Calculated properties

| compound | symmetry | case | observed | functional | remark | result |
|---|---|---|---|---|---|---|
| orthorhombic SiSe2 | Ibam | +3% biaxial strain in the (001) plane | unstrained SiSe2 (bulk chain structure of edge-sharing tetrahedra, Ibam): highest zone-centre phonon 515 cm⁻¹ (Raman) | MACE-MPA-0+D3(BJ) (machine-learned potential) | without LO-TO splitting | highest-frequency Γ mode without LO–TO splitting 455 1/cm |
| SnVZrS$_{6}$ | #156 | - | - | r2SCAN+rVV10 | - | magnetic moment per atom 0.1 Bohr magnetons per atom |
| yttrium oxychloride | #166 | - | - | MS-B86bl | - | conduction-band effective mass 1.25 m_0 |
| InPt$_{2}$ | #194 | P = 15 GPa | - | PBEsol | - | mean atomic volume 16 A^3/atom |
| NiCo$_{2}$Ti | #119 | - | - | SevenNet-l3i5 (machine-learned potential) | without LO-TO splitting | highest-frequency Γ mode without LO–TO splitting 292 1/cm |
| Ir$_{3}$PtZr$_{2}$Si$_{4}$ | #115 | - | - | PET-OMat-S (machine-learned potential) | - | formation energy per atom -0.9 eV atom⁻¹ |
| Al$_{4}$Pt$_{2}$CoTa | #123 | at the lattice parameters of TaCoNi$_{2}$Al$_{4}$ | - | MS-PBEl | - | computed band-gap energy 0.0 eV |
| CdAlPTe | R3m | - | - | HSE06 | - | computed minimum direct energy gap 1.067 eV |
| Mg2ZrCu4Ge | P4/mmm | - | - | HSE06 | - | mean atomic volume 16 A^3/atom |
| ZnBe$_{4}$Se$_{5}$ | #119 | - | - | PET-OMat-S+D3(BJ) (machine-learned potential) | - | elastic stiffness c44 59.33 GPa; Poisson's ratio from the Hill-averaged bulk and shear moduli 0.243; longitudinal wave velocity of the polycrystalline aggregate 5.500 km/s; polycrystalline transverse sound velocity 3.204 km/s; elastic-constant Debye temperature T$_{D}$ 405.4 K |
| NbTaY$_{2}$O$_{8}$ | #3 | - | - | r2SCAN | - | mean distance d$_{avg}$ of the 8 nearest atoms from the Y site 2.367 angstrom |
| L12 Cu3Al | Pm-3m | - | - | WC | - | D(E) averaged from about 0.2 eV below to about 0.2 eV above E$_{F}$ 0.297 states/eV per atom; mean magnitude of the group velocity on the Fermi surface 10.57 10⁵ m/s |
| Ar | R-3m | - | Ar (solid): band gap 14.15 eV (20 K, from exciton series limit, vacuum ultraviolet reflectance) | MVS | - | computed band-gap energy 10.4 eV |
| Zn$_{5}$Sc | #191 | - | - | AM05 | doubtful: it includes the strain energy of another functional's geometry | formation energy per atom -0.2 eV atom⁻¹ |
| Bi$_{4}$Pt$_{4}$Ti$_{3}$ | #121 | (100)-plane biaxial strain: +2% | - | HSE06 | - | mean atomic volume 23 A^3/atom |
| ReU$_{3}$O$_{12}$ | #229 | under biaxial strain of +2.25% in the (110) plane, other dimensions fixed | - | LDA+U | - | largest atomic spin magnetic moment 0.822 μ_B |